Computed values

Q: What does DFT-r2SCAN give for LiAlMo2O8 [P-3m1]?
A: The ε<sub>elec</sub> from r2SCAN is 3.37.

Q: What does DFT-r2SCAN give for hexagonal SrClF [P-62m]?
A: The ε<sub>∞</sub> is 2.79, the lowest optical phonon frequency is -58 cm-1 and the phonon ω<sub>max</sub> is 295 cm-1.
When SrClF (P4/nmm) is measured, the electronic permittivity is 2.71 (in the basal plane).

Q: What does DFT-HSE06 give for TlSO3Cl [P-3m1]?
A: The calculated smallest direct gap is 5.77 eV.

Task: estimate the DFT-PBEsol result for BaZnGe3 [I-4m2].
Answer: net magnetic moment μ 0.00 μ_B/atom

Task: estimate the DFT-r2SCAN result for LiMg [Fd-3m].
Answer: crystal density 1.23 g/cm^3, cohesive energy of the solid 1.67 eV per atom and N(E<sub>F</sub>) 0.336 per eV per atom

Q: What does DD-RSH-CAM with spin-orbit coupling give for PbI2 [Pnnm]?
A: The calculated difference between the lowest direct and fundamental band gaps (E<sub>dir</sub> − E<sub>g</sub>) in DD-RSH-CAM is 0.12 eV.

Q: What does PBEsol, at 300 K with vibrations give for skutterudite RhP<sub>3</sub>?
A: The vibrationally corrected PBEsol equilibrium volume at 300 K is 15.99 Å3/atom.

Task: estimate the DFT-r2SCAN result for hexagonal Ba<sub>2</sub>CaCl<sub>6</sub> [P-62m].
Answer: crystal density 3.64 g/cm^3, decomposition energy ΔE<sub>d</sub> (compound minus competing phases) 29 meV/atom and cohesive energy of the solid 4.40 eV per atom